Simulation summary

DFT (PBEsol) run on Nb5Fe4Au (P4/mmm) finished: electronic DOS in a window of about ±0.2 eV centered on the Fermi energy = 0.960 states/eV per atom, near-E_F spin polarization = 31.94 %, highest spin magnetic moment among all atomic sites = 1.034 μ_B
DFT (PBEsol) run on Zn2AuLiGe (No. 107) finished: electronic DOS in a window of about ±0.2 eV centered on the Fermi energy = 0.362 states/eV per atom
DFT (PBEsol) run on Mg2Pu (No. 227) finished: electronic DOS in a window of about ±0.2 eV centered on the Fermi energy = 2.042 states/eV per atom, near-E_F spin polarization = 53.07 %, Voigt–Reuss–Hill shear modulus = 20.89 GPa, aggregate Young's modulus Y (VRH) = 53.01 GPa, elastic stiffness constant C11 = 73.54 GPa, elastic stiffness constant C12 = 20.63 GPa
r²SCAN+rVV10 run on In2AgAu2Pt (No. 160) finished: electronic DOS in a window of about ±0.2 eV centered on the Fermi energy = 0.367 states/eV per atom
DFT (r2SCAN) run on CuInTe2 (copper indium telluride) (No. 160) finished: electronic DOS in a window of about ±0.2 eV centered on the Fermi energy = 0.095 states/eV per atom, Voigt–Reuss–Hill shear modulus = 19.09 GPa, aggregate Young's modulus Y (VRH) = 50.46 GPa, relative total energy (I-42d phase taken as zero) = 51.32 meV atom⁻¹, Hill-averaged Poisson ratio = 0.322, longitudinal acoustic velocity (polycrystalline average) = 3.494 km/s [experiment: CuInTe2 (I-42d): longitudinal speed of sound 3.52 km/s (at room temperature, by ultrasonic pulse-echo, on a polycrystal); CuInTe2 (chalcopyrite, I-42d): Young's modulus 64 GPa (ultrasound); CuInTe2 (I-42d): Poisson's ratio 0.313]
WC run on InB2 (No. 191) finished: electronic DOS in a window of about ±0.2 eV centered on the Fermi energy = 0.274 states/eV per atom, mean Fermi velocity ⟨v_F⟩ = 12.93 10⁵ m/s
DFT (PBEsol) run on TiTa2Mo6 (P-31m) finished: electronic DOS in a window of about ±0.2 eV centered on the Fermi energy = 0.702 states/eV per atom
DFT (r2SCAN) run on Al3Y2Si2 (No. 12), -1.2% equibiaxial strain in (100) finished: electronic DOS in a window of about ±0.2 eV centered on the Fermi energy = 0.279 states/eV per atom, strain energy per atom = 3.894 meV atom⁻¹, average of the two in-plane principal stresses (tension taken as positive) = -2.705 GPa
DFT (r2SCAN) run on Li4FeP2 (Immm) finished: electronic DOS in a window of about ±0.2 eV centered on the Fermi energy = 0.531 states/eV per atom, near-E_F spin polarization = -49.82 %, highest spin magnetic moment among all atomic sites = 3.162 μ_B, m_L (most magnetic element) = 0.061 μ_B
DFT (PBEsol) run on In5Ag (No. 65), +1.6% equibiaxial strain in (100) finished: electronic DOS in a window of about ±0.2 eV centered on the Fermi energy = 0.427 states/eV per atom, strain energy per atom = 2.314 meV atom⁻¹, average of the two in-plane principal stresses (tension taken as positive) = 0.871 GPa
DFT (LDA) run on Hf3Se4Te2 (No. 12), pressurized to 2 GPa finished: electronic DOS in a window of about ±0.2 eV centered on the Fermi energy = 0.167 states/eV per atom
DFT (r2SCAN) run on Ag2Zn5V (No. 139) finished: electronic DOS in a window of about ±0.2 eV centered on the Fermi energy = 0.326 states/eV per atom, near-E_F spin polarization = -48.74 %, highest spin magnetic moment among all atomic sites = 1.314 μ_B
HSE12s run on CuAu3Re (No. 15), -3% equibiaxial strain in (100) (remark: doubtful: the cells may differ in a second way, such as a distortion that only some of them made, so their differences needn't come from the stated change) finished: electronic DOS in a window of about ±0.2 eV centered on the Fermi energy = 0.278 states/eV per atom, near-E_F spin polarization = 11.65 %, highest spin magnetic moment among all atomic sites = 2.354 μ_B
optPBE-vdW run on D022 Pd3V (remark: not the ground state) finished: electronic DOS in a window of about ±0.2 eV centered on the Fermi energy = 0.862 states/eV per atom, mean Fermi velocity ⟨v_F⟩ = 2.875 10⁵ m/s, near-E_F spin polarization = 37.39 %, highest spin magnetic moment among all atomic sites = 0.681 μ_B
WC run on Ni2TiSi3 (No. 160) finished: electronic DOS in a window of about ±0.2 eV centered on the Fermi energy = 0.278 states/eV per atom
SCAN run on Hf2Co6B (Fm-3m), -0.75% biaxial strain in the (001) plane finished: electronic DOS in a window of about ±0.2 eV centered on the Fermi energy = 0.268 states/eV per atom, near-E_F spin polarization = -86.12 %, highest spin magnetic moment among all atomic sites = 0.696 μ_B
hybrid DFT (HSE06) run on SiPd2 (No. 139) finished: electronic DOS in a window of about ±0.2 eV centered on the Fermi energy = 0.267 states/eV per atom
r²SCAN+rVV10 run on ScSiGe (No. 63) (remark: doubtful) finished: electronic DOS in a window of about ±0.2 eV centered on the Fermi energy = 0.345 states/eV per atom
SCAN run on GaFe4Ti3 (No. 123) (remark: doubtful) finished: electronic DOS in a window of about ±0.2 eV centered on the Fermi energy = 0.378 states/eV per atom
DFT (LDA) run on CuSr2H6 (No. 164) finished: electronic DOS in a window of about ±0.2 eV centered on the Fermi energy = 0.192 states/eV per atom
rMS-RPBEl run on BiPtMgLi (No. 216), in the LiMgPtSb lattice finished: electronic DOS in a window of about ±0.2 eV centered on the Fermi energy = 0.160 states/eV per atom, mean Fermi velocity ⟨v_F⟩ = 6.930 10⁵ m/s
v2-sregTM run on Ti6IrCu (Pm-3) finished: electronic DOS in a window of about ±0.2 eV centered on the Fermi energy = 1.374 states/eV per atom
MS1 run on RuAlMo4N2 (No. 187), under uniaxial strain of -1% in the [11-20] direction finished: electronic DOS in a window of about ±0.2 eV centered on the Fermi energy = 0.603 states/eV per atom
rMS-RPBEl run on Ti3Nb2ZrGe2Si (No. 38), biaxially strained by +2.4% in the (010) plane, cell otherwise fixed finished: electronic DOS in a window of about ±0.2 eV centered on the Fermi energy = 0.346 states/eV per atom